Simulation summary

Compound & Symmetry & System & observed & Functional & Remark & Result \\
\hline
bcc tantalum metal & - & (001) plane strained biaxially by +2% & unstrained Ta (Im-3m): resistivity 13.4 μΩ cm (293 K) & DFT (r2SCAN) & - & bulk resistivity at room temperature 16.2 micro-ohm cm \\
ZnHgSe2 & P3m1 & on the lattice of CdHgSe2 & - & PBE+D3(BJ) & - & computed electronic band gap 0.00 eV \\
HfTaC & #160 & - & - & DFT-LDA & - & heat of formation -0.61 eV/atom \\
ZrCoP & #216 & - & - & HSEsol & - & computed E$_{g}$ (direct) 2.895 eV \\
In$_{3}$W & #225 & - & - & DFT (r2SCAN) & - & ρ$_{calc}$ 10.43 g/cm³; mean NN distance 3.011 Å; cell parameter a 6.955 Å; avg. distance from W to its 8 NNs 3.011 Å; avg. distance from In to its 8 NNs 3.011 Å \\
HfNiGe & #216 & - & - & PET-OMAD-S (machine-learned potential) & - & volume per atom 16.2 Å³/atom \\
cubic Laves phase LuAl$_{2}$ & #227 & - & - & DFT (r2SCAN) & - & K$_{0}$ 91 GPa \\
cubic antiperovskite Ca$_{3}$NSb & - & -1.6% [001] uniaxial strain & unstrained Ca3NSb (Pm-3m): volume 22.87 Å³/atom (diffraction) & PET-OMAD-S (machine-learned potential) & - & volume per atom 21.9 Å³/atom \\
ordered Sc$_{0.5}$Al$_{0.5}$N & #115 & (001) plane strained biaxially by +1% & - & PET-OMAD-S (machine-learned potential) & - & volume per atom 12.4 Å³/atom \\
MgLi$_{2}$O$_{2}$ & #164 & - & - & PBE+D3(BJ) & - & heat of formation -2.29 eV/atom \\
beryllium & #194 & - & - & DFT (r2SCAN) & - & ρ × λ parallel to the c axis 23.21 10⁻¹⁶ Ω m² \\
Nb & Im-3m & at 4 GPa & Nb (Im-3m) at ambient pressure: volume 17.98 Å³/atom (diffraction) & GFN1-xTB (tight binding) & - & volume per atom 18.4 Å³/atom \\
Pd$_{2}$CuSb & #156 & - & - & PET-OMat-S (machine-learned potential) & without LO-TO splitting & highest phonon wavenumber at q = 0 (without LO–TO splitting) 209 1/cm \\
hexagonal rhenium diboride & - & +1% [0001] uniaxial strain & - & DFT (PBEsol) & - & ⟨ε$_{⊥}$⟩ -0.145 % \\
ordered K$_{0.25}$Li$_{0.75}$F & #221 & - & - & DFT (r2SCAN) & doubtful: the cell and its end members may not have kept one structure & energy of mixing ΔE$_{mix}$ (reference states: LiF and KF, both in space group Fm$\bar{3}$m) 337.7 meV per atom \\
B1 barium sulphide & - & - & band gap 3.88 eV & PBE+SOC & - & computed electronic band gap 2.11 eV \\
hexagonal molybdenum monophosphide & - & under an applied pressure of 4 GPa & MoP (hexagonal WC-type, P-6m2) at ambient pressure: Debye temperature 573 K (single crystal, calorimetric, specific heat) & PET-OMAD-S (machine-learned potential) & - & c$_{44}$ 174.5 GPa; ν$_{VRH}$ 0.284; longitudinal wave speed c$_{L}$ in a polycrystal 7.208 km/s; S-wave velocity of the polycrystalline material 3.957 km/s; Debye temperature derived from elastic moduli 547.2 K \\
L12 ScIn$_{3}$ & - & - & - & DFT-LDA & - & electronic DOS in a window of about ±0.2 eV centered on the Fermi energy 0.467 states/eV per atom \\
rock salt caesium chloride & #225 & - & CsCl (Pm-3m): highest zone-centre phonon 101 cm⁻¹ (film, far-infrared transmission) & PET-OMAD-S (machine-learned potential) & without LO-TO splitting & highest phonon wavenumber at q = 0 (without LO–TO splitting) 96 1/cm \\
rock salt magnesia & - & - & band gap 8.0 eV (rock-salt, approximate value) & DFT (r2SCAN) & - & computed electronic band gap 5.73 eV \\
wurtzite mercuric sulfide & #186 & - & HgS (phase not stated): Debye temperature 152 K (calorimetric, extrapolated to 0 K) & DFT-LDA & - & Debye temperature derived from elastic moduli 164.2 K \\
TaGe$_{3}$ & #139 & - & - & vdW-DF2 & doubtful: it includes the strain energy of another functional's geometry & heat of formation 0.68 eV/atom \\
InAl$_{2}$As$_{2}$Sb & #119 & lattice parameters set to GaAl$_{2}$As$_{2}$Sb values & - & DFT (PBE) & - & harmonic average of the effective mass of holes over crystal directions 0.159 mₑ \\
InPd2Sb & P-6m2 & - & - & DFT (PBE) & - & computed electronic band gap 0.00 eV \\